Computed values

| Compound | Symmetry | System | experiment | Functional | Result |
|---|---|---|---|---|---|
| cubic BaF2 | - | - | volume 19.86 Å³/atom (diffraction) | PET-OMat-S (machine-learned potential) | volume 20.7 Å³ per atom |
| rock-salt ZrN | Fm-3m | +3% biaxial strain in the (111) plane, other dimensions held | - | PBEsol | resistivity times mean free path, ρλ (in the basal plane) 6.915 10⁻¹⁶ Ω m²; resistivity times mean free path, ρλ (along c) 6.947 10⁻¹⁶ Ω m²; energy relative to the unstrained cell 37.76 meV/atom; mean in-plane stress, positive in tension 16.10 GPa |